[rev-vdW-DF2] Co₃Ni in Pm-3m, cubic, (111) slab, thickness t = 10.0 Å: magnetic moment per atom = 1.4 μB/atom
[SOGGA] CrB-type MnB: magnetic moment per atom = 0.9 μB/atom; vs expt.: saturation moment per atom 0.77 μB (10 K, vibrating-sample magnetometry)
[DFT-PBEsol] VCo in Pm-3m, cubic: magnetic moment per atom = 0.9 μB/atom
[DFT-PBEsol] Mn2Ga2Sn in P-3m1, (0001) surface, 14.9 Å film: magnetic moment per atom = 1.0 μB/atom